Simulation summary

Crystal & Space group & experiment & Functional & Volume [Å³ per atom] \\
\hline
Heusler Co$_2$TiAl & - & - & r2SCAN & 12 \\
CsEuAsTe$_3$ & P2$_1$/c, #14 & - & r2SCAN+rVV10 & 37 \\
half-Heusler GdNiBi & - & - & PBEsol & 22 \\
Sc$_4$SeS$_2$ & Cmcm, #63 & - & r2SCAN+rVV10 & 19 \\
Li$_5$ScO$_4$ & Pbca, #61 & - & r2SCAN & 10 \\
VSe$_5$ & P-1, #2 & - & r2SCAN+rVV10 & 25 \\
ordered Mg$_{0.75}$Zn$_{0.25}$Se & P-43m, #215 & - & r2SCAN+rVV10 & 25 \\
CaCo$_2$Si$_3$ & Cmcm, #63 & - & r2SCAN & 14 \\
Ca$_6$ThO$_8$ & Fm-3m, #225 & - & HSE06 & 16 \\
Bi$_4$GeSe$_7$ & P-3m1, #164 & - & r2SCAN+rVV10 & 28 \\
LaYTi$_2$O$_6$ & Pmc2$_1$, #26 & - & r2SCAN+U & 12 \\
3R-AgInO$_2$ & - & volume 14.63 Å³/atom (diffraction) & HSE06 & 15 \\
Ta8Sn & R-3 & - & r2SCAN & 18 \\
FeSe & I4/mmm & FeSe (P4/nmm): volume 19.68 Å³/atom (293 K, diffraction) & r2SCAN+rVV10 & 25 \\
Hg7Cd24GaSe32 & P-43m & - & r2SCAN+rVV10 & 28 \\
Ag$_3$AsS$_4$ & I-42m, #121 & Ag3AsS4 (Pmn21): volume 22.33 Å³/atom (diffraction) & r2SCAN & 23 \\